DFT results

Within GW (G0W0 from LDA), Al$_{3}$PAs$_{2}$ in P3m1 is found to have a computed energy gap of 1.83 eV.
Within optB88-vdW, MgCd2Zn2Se5 in C2/m is found to have a computed energy gap of 0.00 eV.
Within LDA, a freestanding sheet of Bi$_{2}$Se$_{2}$Te (biaxially strained in plane by -1%) is found to have a computed energy gap of 1.16 eV.
ScLiAg$_{2}$Cl$_{6}$ in Fm$\bar{3}$m (at 6 GPa) was studied in TASK, where its computed energy gap equals 3.59 eV.
Sn$_{2}$Sc$_{2}$Ca in P4mm was studied in HSE (remark: doubtful: the step to a band edge, which was taken from another method's bands, may not hold here), where its computed energy gap equals 0.44 eV.
GaZnPS in R3m (biaxially strained by -1.5% in the (0001) plane, cell otherwise fixed) was studied in WC, where its computed energy gap equals 1.74 eV.
ScInN2 in R-3m was studied in r2SCAN0, where its computed energy gap equals 4.17 eV.
K$_{2}$BaS$_{2}$ in P$\bar{3}$m1 (uniaxial [11$\bar{2}$0] strain of +1%) was studied in GW (G0W0 from PBE), where its computed energy gap equals 4.18 eV.
TlKCl$_{2}$ in P$\bar{3}$m1 was studied in PBE0, where its computed energy gap equals 5.42 eV.
Al$_{6}$Re in Cmcm (+2.4% strain along the [100] axis, no transverse cell relaxation) was studied in GGA-PBEsol, where its computed energy gap equals 0.00 eV. As measured, unstrained Al6Re (Cmcm) has a band gap of 0 eV (a metal, no gap).
In4NPSb2 in R3m was studied in GGA-PBEsol, where its computed energy gap equals 0.00 eV.
TbRhSi3 in I4mm was studied in GGA-PBEsol, where its computed energy gap equals 0.00 eV.
Within HSE06@PBE, a sheet of Bi2SeTe2 (-1% uniaxial strain in its plane, at right angles to a shortest lattice vector) (remark: doubtful: the k-points may have missed a band edge, or a crossing of bands) is found to have a computed energy gap of 1.50 eV.
InSc$_{2}$N$_{3}$ in P$\bar{3}$m1 (biaxial ε$_{∥}$ = +1.2%, (0001) plane) was studied in GGA-PBEsol, where its computed energy gap equals 1.05 eV.
W3MoS3Se5 in P3m1 was studied in PBE+D3(BJ), where its computed energy gap equals 0.39 eV.
TaWC2 in R-3m was studied in RPBE, where its computed energy gap equals 0.00 eV.